Simulation summary

* fluorite-type Al2Cu [Fm-3m], (110) surface, 8.2 Å film: PBEsol work function 4.68 eV
* (0 1 0)-oriented ordered Hf$_{0.5}$Ti$_{0.5}$O$_2$ surface [No. 11], 3.6 Å film: PBE mean distance to the nearest neighbour 1.875 Å, distance between the film's outermost nuclei 2.582 Å, shortest distance between two atoms 1.807 Å
* tantalum disulphide (TaS$_2$), two-dimensional (2D) nanosheet: LDA (remark: doubtful) density of states within about 0.4 eV of the Fermi level 0.603 states/eV per atom
* WMoTe4 [Pmn21]: PBE (remark: doubtful: it includes the strain energy of another functional's geometry) formation energy -0.11 eV per atom
* Li$_5$CuO$_2$S [No. 123], neutral sulfur antisite on the copper site, 36-atom cell: PBE mean outward shift of the defect site's first shell of neighbours 0.102 Å, largest shift of a host atom 0.102 Å
* (1 0 0)-oriented Ti$_2$NiSn surface [No. 40], 9.1 Å film: r2SCAN calculated band gap 0.00 eV
* (1 0 0)-oriented beta-nickel diarsenide surface, 7.0 Å film: PBE density of states within about 0.2 eV of the Fermi level 0.513 states/eV per atom
* VSbO$_5$ [No. 6]: PET-MAD-S 1.6 (machine-learned potential) volume 12.6 Å³ per atom
* (0 1 0)-oriented MnP-type palladium monosilicide surface, 6.9 Å film: LDA density of states within about 0.2 eV of the Fermi level 0.370 states/eV per atom
* (0 1 0)-oriented TiNiAl$_4$ surface [No. 38], 3.9 Å film: PBEsol surface energy 1.60 J/m²
* Bi2SeS2 [Pm], sheet, 2 layers: PBE+D3(BJ) cleavage energy 0.37 J/m²
* NbMo$_2$ [No. 164], tin at the niobium position, under +2.4% of biaxial strain in the (0001) plane ({111} on the underlying cubic axes), 25% Sn: LDA density of states within about 0.4 eV of the Fermi level 0.628 states/eV per atom
* ordered Si$_{0.5}$Ge$_{0.5}$ [No. 9], phosphorus at the silicon position (next to 3 Ge and 1 Si), 5.56% P: PBEsol lattice constant a 11.74 Å, lattice constant b 6.820 Å, lattice constant c 6.414 Å, mean distance from the doped site to its 4 nearest neighbours 2.397 Å, change in volume per atom -0.090 %
* AlCdZr$_2$Ni$_4$In$_2$ [No. 38]: PBE (remark: doubtful: it includes the strain energy of another functional's geometry) formation energy -0.27 eV per atom
* (1 1 0)-oriented L10 NiFe surface, 8.9 Å film: PBEsol largest spin moment on one atom 2.957 μB
* (11$\bar{2}$0)-oriented rhombohedral tetraaluminium tricarbide surface, 6.7 Å film: PBE mean distance to the nearest neighbour 1.959 Å, distance between the film's outermost nuclei 5.184 Å, shortest distance between two atoms 1.929 Å
* cubic Laves phase LuFe$_2$, scandium at the lutetium position, 25% Sc: PBE density of states within about 0.4 eV of the Fermi level 0.919 states/eV per atom, spin polarisation near the Fermi level -5.51 %, net spin moment of the cell 11.86 μB, largest spin moment on one atom 1.774 μB
* hexagonal lanthanum(III) oxide: PBE lattice constant a 3.938 Å, lattice constant c 6.182 Å, density 6.517 g/cm³, mean distance to the nearest neighbour 2.443 Å, shortest distance between two atoms 2.368 Å [measured: a = 3.935, c = 6.128 Å, density 6.51 g/cm³ (hexagonal, X-ray)]
* CdHgZnS$_3$ [No. 156], neutral mercury antisite on the zinc site, under +2% of biaxial strain in the (0001) plane (on the ordered crystal's own axes), 24-atom cell: PBE mean outward shift of the defect site's first shell of neighbours 0.161 Å, largest shift of a host atom 0.175 Å
* LaPtIn [P-62m], (10-10) surface, 6.6 Å film: PBEsol surface energy 1.22 J/m²
* ZrTiInC [P-6m2], V substituting for Ti, 25% V: r2SCAN density of states within about 0.4 eV of the Fermi level 0.371 states/eV per atom
* hafnium(IV) silicate (HfSiO$_4$) [No. 65], (0 1 0) surface plane, 9.8 Å film: LDA ionization potential 7.12 eV
* BaSrNb$_2$O$_6$ [No. 123]: r2SCAN density of states within about 0.4 eV of the Fermi level 0.255 states/eV per atom
* copper(I) antimonide (Cu$_3$Sb), (100) slab, about 9 Å thick, with Li for the outermost Cu: LDA work function 3.56 eV
* Cs$_3$Sn$_2$PbBr$_9$ [No. 164]: r2SCAN mean electron effective mass 0.17 electron masses
* Ga$_6$As$_2$PSb$_3$ [No. 157]: r2SCAN (remark: doubtful: it includes the strain energy of another functional's geometry) energy of mixing from Ga2AsSb and Ga2PSb in the P3m1 structure -1.392 meV/atom
* FeNiHf2O6 [R3]: LDA+U largest spin moment on one atom 3.531 μB
* (11$\bar{2}$0)-oriented CuPt-ordered InP$_{0.5}$As$_{0.5}$ surface, 4.2 Å film: rSCAN ionization potential 5.52 eV
* alpha-tin(II) oxide, nitrogen at the oxygen position, under +1.2% of biaxial strain in the (001) plane, 25% N: PBE+D3(BJ) density of states within about 0.4 eV of the Fermi level 0.207 states/eV per atom
* Ge5STe4 [Cm], (010) surface, 8.1 Å film: PBE electron affinity 3.99 eV
* titanium(IV) oxide(B) [No. 12], (0 0 1) surface plane, 19.0 Å film: LDA electron affinity 4.91 eV [measured: TiO2 (rutile, P42/mnm): electron affinity 4 eV (single crystal, vacuum-reduced n-type, derived using Au work function 4.9 eV, Au Schottky barrier height)]
* tin(IV) oxide (SnO$_2$) [No. 152]: PET-OMAD-S (machine-learned potential) volume 16.5 Å³ per atom [measured: SnO2 (P42/mnm): volume 11.92 Å³/atom (diffraction)]